When Zr2GaSi2 [C2/c] is calculated with DFT-PBEsol, the bulk modulus is 139 GPa.
We ran DFT-PBEsol on Ga<sub>4</sub>NAs<sub>2</sub>Sb [I-42m] (remark: without LO-TO splitting) and found that its highest Γ-point phonon frequency is 522 cm⁻¹.
When Cs<sub>2</sub>SrZn<sub>2</sub>Se<sub>3</sub>S [Cm] is calculated with DFT-PBEsol, the Voigt–Reuss–Hill shear modulus is 15.42 GPa, the Hill Young's modulus E<sub>H</sub> is 38.07 GPa, the maximum zone-centre phonon frequency ω<sub>max</sub> of the modelled cell is 249.0 cm⁻¹, the alloy formation enthalpy from the C2/m parent compounds Cs<sub>2</sub>SrZn<sub>2</sub>Se<sub>4</sub> and Cs<sub>2</sub>SrZn<sub>2</sub>S<sub>4</sub> is 8.577 meV atom⁻¹, the polycrystalline Poisson's ratio ν (Hill average) is 0.234 and the longitudinal acoustic velocity (polycrystalline average) is 3.065 km/s.
When HfTi<sub>2</sub>O<sub>6</sub> [C2] is calculated with DFT (r2SCAN), the low-frequency dielectric constant is 37.9.
When KBa<sub>2</sub>BiO [P4/mmm] is calculated with DFT (r2SCAN), the electron effective mass is 0.15 m0.
When LaBiRuAlO<sub>6</sub> [R3] (at 12 GPa) is calculated with DFT (r2SCAN), the lowest optical-branch frequency at the BZ center (negative for an imaginary mode) is -859.6 cm⁻¹.
We ran hybrid DFT (HSE06) on BaSrZnAsSb [Pm] and found that its average distance d<sub>avg</sub> from Ba to the 2 nearest atoms is 3.196 Å and its average distance d<sub>avg</sub> from Sr to the 2 nearest atoms is 3.062 Å.
We ran DFT (r2SCAN) on Sc<sub>3</sub>Zn<sub>2</sub>Ga [P-3m1] (+0.8% biaxial strain in the (0001) plane) and found that its lowest optical-branch frequency at the BZ center (negative for an imaginary mode) is 101.7 cm⁻¹.
When orthorhombic TiPd martensite (+3.38% shear strain between [001] and [100]) is calculated with hybrid DFT (HSE06), the lowest optical-branch frequency at the BZ center (negative for an imaginary mode) is 81.68 cm⁻¹.
When Ba<sub>8</sub>Ni<sub>3</sub>Pt [R-3m] is calculated with HISS, the calculated bandgap is 0.00 eV.
When Mg<sub>5</sub>ZnO<sub>6</sub> [P2/m] is calculated with hybrid DFT (HSE06), the calculated bandgap is 5.51 eV.
When tetragonal barium molybdate(VI) is calculated with TPSSh, the calculated bandgap is 5.11 eV. In the lab, BaMoO4 (I41/a) shows an optical gap of 4.47 eV (scheelite, powder, ball-milled 30 min at 850 rpm, crystallite size 27 nm, UV-Vis absorption).
We ran rVV10 on TlIn3F4 [I4mm] and found that its directionally averaged hole effective mass (harmonic mean) is 1.620 m0 and its maximum zone-centre phonon frequency ω<sub>max</sub> of the modelled cell is 249.4 cm⁻¹.
When GaAl<sub>2</sub>NP<sub>2</sub> [P3m1] (-0.5% biaxial strain in the (0001) plane) is calculated with mBJ, the calculated E<sub>g</sub> (direct) is 0.898 eV.
We ran DFT-PBEsol on TiGaB [P-6m2] and found that its E<sub>f</sub> is -0.34 eV atom⁻¹.
When GaAlNSb [Pmc2<sub>1</sub>] is calculated with hybrid DFT (HSE06), the atomic volume is 18.3 Å^3/atom.
We ran DFT-PBEsol on GaAl<sub>4</sub>AsSb<sub>4</sub> [R3m] and found that its lattice parameter a is 4.291 Å, its c is 52.48 Å, its mass density is 4.403 g/cm3, its average nearest-neighbor distance ⟨d<sub>NN</sub>⟩ is 2.600 Å, its shortest bond length from Al to its first coordination sphere is 2.459 Å and its longest Al–X distance (X = first-shell neighbor) is 2.664 Å.
We ran PBEsol+DMFT on Mn2RhB2 [Cmmm] and found that its long-time d-shell moment in the paramagnet (maximum over sites) is 2.373 μB and its largest instantaneous d-shell magnetic moment is 2.886 μB.
When Mg<sub>2</sub>Pt [C2/c] is calculated with DFT (LDA), the atomic volume is 16.2 Å^3/atom.
We ran hybrid DFT (HSE06) on monoclinic NiTi (+2% uniaxial strain along [100]) and found that its lowest optical-branch frequency at the BZ center (negative for an imaginary mode) is 154.9 cm⁻¹.
When In<sub>3</sub>GaP<sub>3</sub>As [Pm] (at 4 GPa) is calculated with N12-SX, the atomic volume is 23.5 Å^3/atom.
We ran DFT (LDA) on rutile ruthenium oxide (+5.4% shear strain between [110] and [001]) and found that its calculated bandgap is 0.00 eV. In the lab, unstrained RuO2 (P42/mnm) shows a band gap of 0 eV (a metal, no gap).
When BaCdOSe [P6<sub>3</sub>mc] is calculated with DFT (r2SCAN), the electron effective mass is 0.22 m0.
We ran DFT-PBEsol on ordered Cs<sub>0.5</sub>Na<sub>0.5</sub>H [R3m] and found that its bulk modulus is 15 GPa.